Computed values

BiAlO3 (R-3, no. 148), pressurized to 4.5 GPa by DFT-PBEsol → calculated energy gap 2.64 eV
Ti2P2As3I3 (Cm, no. 8) by DFT-PBE → density of states within about 0.2 eV of the Fermi energy 0.404 states/eV per atom
Mo4InSe8 (F-43m, no. 216), +3% [110] uniaxial strain, lateral dimensions fixed by DFT-PBE (remark: doubtful: the cells may differ in a second way, such as a distortion that only some of them made, so their differences needn't come from the stated change) → largest on-site spin moment 0.177 Bohr magnetons
ordered Hf0.5Ti0.5AsBr, 2D sheet, in-plane strain: +2%, biaxial by DFT-PBE → average nearest-neighbor distance 2.623 Å, out-of-plane distance between the outermost atoms 3.188 Å, distance from hafnium to the closest atom in its first coordination shell 2.613 Å, longest Hf–X distance (X = first-shell neighbor) 2.849 Å
AlBN2 (R3m, no. 160), +1% (0001) biaxial strain by DFT-r2SCAN → cell parameter a 2.881 Å, c lattice constant 13.93 Å, crystallographic density Dx 3.275 g/cm3, average nearest-neighbor distance 1.649 Å, distance from aluminum to the closest atom in its first coordination shell 1.811 Å, longest Al–X distance (X = first-shell neighbor) 1.872 Å
Ge4SSe2Te (Pm), +2.25% biaxial strain in the (001) plane, other dimensions held by rVV10 → lowest zone-center optical phonon frequency (negative if imaginary) 21.04 cm-1
Mn (Fmmm, no. 69), pressurized to 5 GPa by PET-OMat-S (machine-learned potential) → atomic volume 10.8 Å³/atom; vs experiment: Mn (I-43m) at ambient pressure: volume = 12.21 Å³/atom (298 K, diffraction)
ZrNbRu2Si2 (Pm, no. 6), uniaxial [100] strain of -2% by DFT-PBE → cell parameter a 6.473 Å, lattice constant b 3.784 Å, c lattice constant 11.29 Å, crystallographic density Dx 7.974 g/cm3, average nearest-neighbor distance 2.540 Å, distance from niobium to the closest atom in its first coordination shell 2.680 Å
Ba2BiNbO6 (P4/mmm) by DFT-PBEsol → atomic volume 15.6 Å³/atom
tetragonal BaTiO3, in the PbTiO3 lattice by DFT-PBEsol → elastic stiffness constant C33 93.14 GPa, elastic stiffness constant C44 103.0 GPa, ν_VRH 0.240, polycrystalline longitudinal elastic wave velocity vl 6.210 km s⁻¹, transverse sound velocity vt of the polycrystalline aggregate 3.633 km s⁻¹, elastic Debye temperature θD 514.9 K; vs experiment: unstrained BaTiO3 (P4mm): C44 = 54.3 GPa (single crystal), Poisson's ratio = 0.3 (ceramic, poled, 5.55 g/cm3), longitudinal speed of sound = 5.5 km/s, transverse speed of sound = 3.03 km/s (293 K, sample density 5.5 g/cm3); unstrained BaTiO3 (tetragonal, P4mm): C33 = 160 GPa (single crystal, 298 K, constant electric field)
NbWTi2O8 (Pm, no. 6) by DFT-PBEsol → cell parameter a 4.757 Å, lattice constant b 2.888 Å, c lattice constant 9.499 Å, crystallographic density Dx 6.368 g/cm3, average nearest-neighbor distance 1.952 Å, lattice parameter β (conventional cell) 90.25 degrees
Ti3Fe2Si3 (P63/mcm) by DFT-PBE → net magnetic moment μ 0.00 μB per atom
ordered ZrTaSi1.5Ge0.5 (Pm, no. 6) by r²SCAN+SOC (remark: doubtful: it includes the strain energy of another functional's geometry) → E_form -0.37 eV per atom
CrTi2HfN4 (P2/m, no. 10) by PET-OMat-S (machine-learned potential) → bulk elastic modulus 252 GPa
ordered Mg0.25Cd0.5Zn0.25Te (P3m1, no. 156) by MACE-MPA-0+D3(BJ) (machine-learned potential) → bulk elastic modulus 42 GPa
Ag3Cu3Sn2 (Pm, no. 6), -1% (100) biaxial strain by MACE-MPA-0 (machine-learned potential) → atomic volume 16.9 Å³/atom
ordered AlP0.5As0.5 (P-4m2, no. 115), in the Ga2PAs lattice by DFT-PBE → bulk elastic modulus 71 GPa
In3AlGa2N6 (P31m), -1.5% uniaxial strain along [0001] by DFT-PBEsol → mh* (harmonic average over directions) 0.276 mₑ, total energy per atom referenced to zero strain 2.455 meV atom⁻¹, uniaxial stress σ (positive in tension) -3.937 GPa
TaVO5 (P21/m, no. 11) by optB88-vdW (remark: doubtful: the cell's symmetry or starting geometry may have kept it from a lower structure) → calculated energy gap 1.77 eV
ordered Al0.5In0.5CuO2 (P-3m1, no. 164), -2.4% (0001) biaxial strain by GW (G0W0@PBE) → calculated energy gap 1.68 eV
KCl, pressurized to 3 GPa by DFT (LDA) → atomic volume 25.3 Å³/atom; vs experiment: KCl (Fm-3m) at ambient pressure: volume = 31.08 Å³/atom (298 K, diffraction)
Sn3Si5 (P-43m) by DFT-PBEsol → lowest zone-center optical phonon frequency (negative if imaginary) 64.83 cm-1
Cd6SnSe7 (I4/mmm, no. 139) by r²SCAN+SOC (remark: doubtful: it includes the strain energy of another functional's geometry) → E_form -0.61 eV per atom
Mn3Ag2GaO8 (P2/c, no. 13) by PBE+U → net magnetic moment μ 0.71 μB per atom
InSe, 2D sheet, εxx = +4%, other strain components zero, x ∥ shortest lattice vector by DFT-PBEsol → effective mass of electrons 0.33 mₑ
LiLu4AlSe8 (F-43m), -1.2% biaxial strain in the (110) plane by PET-MAD-S 1.6 (machine-learned potential) → total energy per atom referenced to zero strain 2.248 meV atom⁻¹, direction-averaged in-plane stress σip (positive for tension) -1.148 GPa
Sr2ZnWO6 (Fm-3m) by rev-vdW-DF2 → atomic volume 12.7 Å³/atom; vs experiment: volume = 12.59 Å³/atom (diffraction)
GaTaO4 (I41/amd) by PET-OMAD-S (machine-learned potential) (remark: without LO-TO splitting) → highest-frequency Γ mode without LO–TO splitting 919 cm-1
HfZrS4 (Pc) by SCAN → mh* (harmonic average over directions) 0.523 mₑ
VPO5 (C2/c, no. 15) by DFT-PBEsol → E_form -2.28 eV per atom; vs experiment: VPO5 (phase not stated): formation enthalpy = -1658.5 kJ/mol (298 K)
La2YLuO6 (Pm) by MACE-MPA-0 (machine-learned potential) → GH 32.03 GPa, polycrystalline Young's modulus (Hill) 85.46 GPa, ν_VRH 0.334, polycrystalline longitudinal elastic wave velocity vl 4.296 km s⁻¹, transverse sound velocity vt of the polycrystalline aggregate 2.145 km s⁻¹, elastic Debye temperature θD 289.2 K
Si-II, uniaxial [110] strain of -2.4% by DFT-PBEsol (remark: without LO-TO splitting) → highest-frequency Γ mode without LO–TO splitting 362 cm-1; vs experiment: unstrained Si (Fd-3m): highest zone-centre phonon = 520 cm⁻¹ (Raman scattering)